First-principles data

Within optB86b-vdW+SOC, Co5NiTi in P4/mmm (constrained to the TiNiPt5 lattice) (remark: doubtful) is found to have a net magnetic moment μ of 1.1 Bohr magnetons per atom.
Within LAK, Al2Fe3Mo in P3m1 is found to have a net magnetic moment μ of 1.2 Bohr magnetons per atom.
BiEr2Te in R-3m (constrained to the Y2BiTe lattice) was studied in r²SCAN, where its net magnetic moment μ equals 1.3 Bohr magnetons per atom.
Cs2FI3V in Immm (uniaxial ε_[010] = +3%, ε⊥ = 0) was studied in GGA-PBEsol, where its net magnetic moment μ equals 0.4 Bohr magnetons per atom.
Within GGA-PBEsol, F6MoRb in R-3 is found to have a net magnetic moment μ of 0.1 Bohr magnetons per atom.
Within vdW-DF-C09, L10 IrMn in P4/mmm is found to have a net magnetic moment μ of 0.0 Bohr magnetons per atom.
Ni2In-type CoGeMn (+1.6% isotropic strain within the (10-10) plane) was studied in GGA-PBEsol, where its net magnetic moment μ equals 1.0 Bohr magnetons per atom. In the lab, unstrained CoGeMn (Ni2In type, P63/mmc) shows a saturation moment per atom of 0.9 μB.
AlB2-type manganese diboride was studied in MS2, where its net magnetic moment μ equals 0.0 Bohr magnetons per atom. In experiments on it, the saturation moment per atom is 0.0833 μB (AlB2 type, bulk magnetic measurements).
Br5Cs2MoO in I4mm (constrained to the Cs2MoOCl5 lattice) was studied in GGA-PBEsol, where its net magnetic moment μ equals 0.1 Bohr magnetons per atom.
BaNi2O6Sr in Fm-3m was studied in HSE (remark: doubtful), where its net magnetic moment μ equals 0.0 Bohr magnetons per atom.
Within LDA, Cu3SiZr2 in R-3m (constrained to the Zr2Rh3Si lattice) (remark: doubtful: a missing or small moment may come from starting with too little spin, or none) is found to have a net magnetic moment μ of 0.0 Bohr magnetons per atom.
L12 MnNi3 was studied in r2SCAN+SOC, where its net magnetic moment μ equals 1.4 Bohr magnetons per atom. In experiments on it, the saturation moment per atom is 1.1 μB (Cu3Au type, 0 K, ordered state).
Within AM05, quaternary Heusler CoMnNiSn (under biaxial strain of +1% in the (001) plane, other dimensions fixed) is found to have a net magnetic moment μ of 1.2 Bohr magnetons per atom. In the lab, unstrained CoMnNiSn (F-43m) shows a saturation moment per atom of 1.2 μB (5 K, magnetisation isotherm to 50 kOe).
Co3Pt in Pm-3m was studied in r2SCAN+SOC, where its net magnetic moment μ equals 1.6 Bohr magnetons per atom.
Within WC, Fe2CoZn in P4mm is found to have a net magnetic moment μ of 1.6 Bohr magnetons per atom.
BaBiNiO6 in P312 was studied in WC, where its net magnetic moment μ equals 0.1 Bohr magnetons per atom.
CoNZn3 in P4/mmm (+2% [001] uniaxial strain) was studied in LDA (VWN), where its net magnetic moment μ equals 0.1 Bohr magnetons per atom.
Br6Cs2Mo in Fm-3m was studied in HSE, where its net magnetic moment μ equals 0.2 Bohr magnetons per atom.
CoMo3 in Immm (+1% [001] uniaxial strain) was studied in HISS, where its net magnetic moment μ equals 0.6 Bohr magnetons per atom.
Within TM, CrF6InPb in P3 is found to have a net magnetic moment μ of 0.3 Bohr magnetons per atom.
Within AM05, Au2CoCuSn2 in Immm (-0.75% [100] uniaxial strain) (remark: not the ground state) is found to have a net magnetic moment μ of 0.1 Bohr magnetons per atom.
CsKFeGeTe4 in I222 was studied in GGA-PBEsol, where its net magnetic moment μ equals 0.5 Bohr magnetons per atom.
CuPd5Ti2 in I4/mmm (-2.4% isotropic strain within the (001) plane) was studied in HSEsol, where its net magnetic moment μ equals 0.2 Bohr magnetons per atom.
Within HSE, CCr2Sn in P63/mmc is found to have a net magnetic moment μ of 1.5 Bohr magnetons per atom.